Calculated properties

Q: What does r²SCAN give for CeYCu4Si2Ge2 (P4mm, #99) (1 + 1 superlattice)?
A: The net magnetic moment μ is 0.05 Bohr magnetons per atom.

Task: estimate the PET-MAD-S 1.6 (machine-learned potential) result for In2Al2AsPSb2 (Pmm2) (2 + 2 superlattice).
Answer: volume per atom 28.0 Å3/atom

Q: What does DFT-LDA give for a nanosheet of PtSe2 (two layers, turned 180°, Se over Se)?
A: The ionization energy is 5.60 eV.

Q: What does GGA-PBE give for Ni6FePt (R-3m, #166) (2 + 2 superlattice)?
A: The volume per atom is 11.7 Å3/atom.

Task: estimate the PET-OMAD-S (machine-learned potential) result for GaAlSbAs (Pc, #7) (2 + 2 superlattice).
Answer: enthalpy of formation -0.23 eV per atom

Q: What does GGA-PBE give for fluorite-type CoSi2?
A: The volume per atom is 12.8 Å3/atom.
Experimentally, CoSi2 (Fm-3m) has a volume of 12.87 Å³/atom (diffraction).

Q: What does WC give for GaAlS3 (Cc, #9) (remark: doubtful: it includes the strain energy of another functional's geometry)?
A: The enthalpy of formation is -0.91 eV per atom.

Task: estimate the SCAN result for a nanosheet of ZrS2.
Answer: ionization energy 6.76 eV

Q: What does PET-MAD-S 1.6 (machine-learned potential) give for ZnCdTi2C2Se2 (Pmm2) (2 + 2 superlattice)?
A: The enthalpy of formation is -0.30 eV per atom.

Q: What does vdW-DF2 give for cubic Laves phase SrPt2 (remark: doubtful: it includes the strain energy of another functional's geometry)?
A: The enthalpy of formation is -0.99 eV per atom.

Task: estimate the RPBE result for FeNiSeTe (P3m1) (1 + 1 superlattice).
Answer: electronic density of states near the Fermi level (within about 0.4 eV) 1.095 states/eV per atom, spin polarisation in the vicinity of the Fermi level -42.04 % and largest local spin magnetic moment μ_spin 2.405 μB

Task: estimate the GGA-PBE result for TaVN2 (Imm2, #44).
Answer: electronic density of states near the Fermi level (within about 0.4 eV) 0.142 states/eV per atom

Q: What does PBE+D3(BJ) give for a nanosheet of InGaSe2 (two layers, turned 180°, Se over In) (remark: doubtful)?
A: The ionization energy is 5.76 eV.

Task: estimate the DFT-LDA result for a sheet of GeC (two layers, parallel, C over C).
Answer: ionization energy 4.64 eV

Task: estimate the PBE+D3 result for In2GaAlAs2P2 (Pmm2, #25) (3 + 3 superlattice).
Answer: effective mass of electrons 0.08 m_e

Task: estimate the MACE-MPA-0 (machine-learned potential) result for Cd4SSe2Te (Pmmm).
Answer: enthalpy of formation -0.44 eV per atom

Q: What does r²SCAN give for Pd2SiGe (Pmc21, #26) (1 + 1 superlattice)?
A: The volume per atom is 15.5 Å3/atom.

Task: estimate the HSE result for a sheet of Sb2Se2Te (remark: doubtful).
Answer: ionization energy 5.14 eV

Q: What does r²SCAN give for a nanosheet of CdCl2?
A: The electron affinity (EA) is 3.69 eV.

Task: estimate the PBE+D3 result for a nanosheet of BiSbTe3.
Answer: ionization energy 5.13 eV

Q: What does PBE+D3(BJ) give for MoWS2Se2 (P3m1, #156) (2 + 2 superlattice)?
A: The mass per unit volume is 7.500 g/cm3, the mean nearest-neighbour (NN) spacing is 2.468 Å, the unit cell dimension a is 3.212 Å, the unit-cell parameter c is 24.86 Å, the mean Mo–neighbor distance (6 nearest neighbors) is 2.465 Å and the mean W–neighbor distance (6 nearest neighbors) is 2.472 Å.

Task: estimate the WC result for CaMg2Bi2 (P-3m1, #164).
Answer: volume per atom 29.5 Å3/atom
In experiments on CaMg2Bi2 (P-3m1), the volume is 29.57 Å³/atom (173 K, diffraction).

Q: What does GGA-PBE give for rocksalt CrN (remark: not the ground state)?
A: The net magnetic moment μ is 1.05 Bohr magnetons per atom.

Task: estimate the DFT-LDA result for a nanosheet of TaS2.
Answer: workfunction 6.16 eV

Task: estimate the HSE result for CrNF (Cmmm, #65).
Answer: net magnetic moment μ 0.67 Bohr magnetons per atom

Q: What does PET-OMAD-S (machine-learned potential) give for SnSi (R-3m)?
A: The volume per atom is 26.5 Å3/atom.

Task: estimate the GGA-PBEsol result for HgZnSTe (P3m1).
Answer: volume per atom 26.6 Å3/atom

Q: What does MACE-MPA-0 (machine-learned potential) give for Y2MnNiCo2 (Pmna) (2 + 2 superlattice)?
A: The enthalpy of formation is -0.20 eV per atom.

Q: What does r²SCAN+D3(BJ)+SOC give for a nanosheet of PtS2 (two layers, parallel, S over S)?
A: The electron affinity (EA) is 4.67 eV.

Task: estimate the HSEsol result for a nanosheet of GaTe.
Answer: theoretical minimum direct band gap 2.618 eV

Task: estimate the PBE+D3(BJ) result for NbWSe4 (P-6m2, #187).
Answer: electronic density of states near the Fermi level (within about 0.4 eV) 0.396 states/eV per atom

Task: estimate the r²SCAN result for MgScAu6 (P-3m1, #164) (2 + 2 superlattice).
Answer: volume per atom 17.7 Å3/atom